DFT results

[DFT-PBE] CdFe5Y5 [Cmcm]: maximum atom-resolved spin moment = 1.750 Bohr magnetons
[TPSS] KCrS2 [R-3m], spins ferromagnetic: maximum atom-resolved spin moment = 2.877 Bohr magnetons [experimental value: KCrS2 (R-3m): ordered moment = 3.04 μB (powder, for Cr, neutron diffraction)]
[DFT (r2SCAN)] TiCo4GeO8 [Cm]: maximum atom-resolved spin moment = 2.670 Bohr magnetons
[DFT (r2SCAN)] Ca2IrCrO6 [P-1]: maximum atom-resolved spin moment = 2.730 Bohr magnetons
[PBE+U] Mn4Fe3SnO12 [Im-3]: maximum atom-resolved spin moment = 4.250 Bohr magnetons
[DFT-PBE] Co3Fe2Ta5C5 [Pmmn]: maximum atom-resolved spin moment = 0.640 Bohr magnetons
[PBE+U] Ni3Y4O10 [I4/mmm]: maximum atom-resolved spin moment = 1.490 Bohr magnetons
[DFT-PBE] Ni8CaSi3 [C2/c]: maximum atom-resolved spin moment = 0.000 Bohr magnetons
[PBE+U] MgEuPdIn3 [P21/m]: maximum atom-resolved spin moment = 6.740 Bohr magnetons
[DFT-PBEsol] monoclinic gadolinium oxide [C2/m]: maximum atom-resolved spin moment = 6.782 Bohr magnetons
[DFT (LDA)] 2H-VSe2 [P63/mmc], on the lattice of TaSe2: maximum atom-resolved spin moment = 0.748 Bohr magnetons
[DFT-PBE] Al10Fe2Sc [Cmcm]: maximum atom-resolved spin moment = 0.000 Bohr magnetons
[hybrid DFT (HSE06)] AlNiFeMn [F-43m]: maximum atom-resolved spin moment = 3.483 Bohr magnetons
[DFT (r2SCAN)] Co2SiO4 [P21/c]: maximum atom-resolved spin moment = 2.710 Bohr magnetons [experimental value: Co2SiO4 (olivine, Pnma): ordered moment = 3.86 μB (single crystal, for Co, 2.5 K, Co1 site (0,0,0), total moment, single-crystal neutron diffraction)]
[DFT (r2SCAN)] RbZnFeF6 [Imma]: maximum atom-resolved spin moment = 4.270 Bohr magnetons
[DFT-PBE] GdLiO2 [I41/amd]: maximum atom-resolved spin moment = 6.889 Bohr magnetons
[DFT (r2SCAN)] Mn2LiNaO4 [P2], uniaxial strain ∥ [001]: -3%: maximum atom-resolved spin moment = 3.561 Bohr magnetons
[DFT-PBE] MnSbS2Br [C2/m], ferromagnetic order: maximum atom-resolved spin moment = 4.225 Bohr magnetons
[hybrid DFT (HSE06)] EuLaO3 [P3m1]: maximum atom-resolved spin moment = 5.915 Bohr magnetons
[RPBE] layered MnLi2O3 (remark: not the ground state): maximum atom-resolved spin moment = 2.657 Bohr magnetons [experimental value: ordered moment = 2.296 μB (single crystal, for Mn, 10 K, single-crystal neutron diffraction)]
[DFT-PBEsol] VTi3O8 [C2/m]: maximum atom-resolved spin moment = 0.664 Bohr magnetons
[DFT-PBE] Nb2MnNi6As4 [Pmn21]: maximum atom-resolved spin moment = 2.590 Bohr magnetons
[MS2] titanium tribromide, atomically thin sheet, biaxially strained in plane by +0.75%: maximum atom-resolved spin moment = 0.899 Bohr magnetons
[DFT (r2SCAN)] Al3In2CuO8 [Cm]: maximum atom-resolved spin moment = 0.072 Bohr magnetons
[HSEsol] ScBi2FeO6 [R3], +1.5% uniaxial strain along [0001], other dimensions held (remark: not the ground state): maximum atom-resolved spin moment = 3.971 Bohr magnetons
[DFT-PBE] cobalt(II) oxide [Cmc21]: maximum atom-resolved spin moment = 2.193 Bohr magnetons [experimental value: CoO (NaCl type, Fm-3m): ordered moment = 3.8 μB (for Co, extrapolated to 0 K)]
[HSEsol] rocksalt manganese sulfide, at a pressure of 6 GPa (remark: not the ground state): maximum atom-resolved spin moment = 4.478 Bohr magnetons [experimental value: MnS (α, Fm-3m) at ambient pressure: ordered moment = 5 μB (for Mn, low temperature, neutron diffraction)]
[DFT (LDA)] manganese selenide [P63/mmc], uniaxial strain ∥ [0001]: +1%: maximum atom-resolved spin moment = 3.683 Bohr magnetons
[PBE+U] TiNiY2O6 [P21/c]: maximum atom-resolved spin moment = 1.770 Bohr magnetons
[DFT (r2SCAN)] MnCaS2 [I41/amd]: maximum atom-resolved spin moment = 4.416 Bohr magnetons
[PBE+U] CrSeO5 [P4/n]: maximum atom-resolved spin moment = 2.550 Bohr magnetons
[PBE+U] Cr2MgSr2O7 [P-421m]: maximum atom-resolved spin moment = 1.980 Bohr magnetons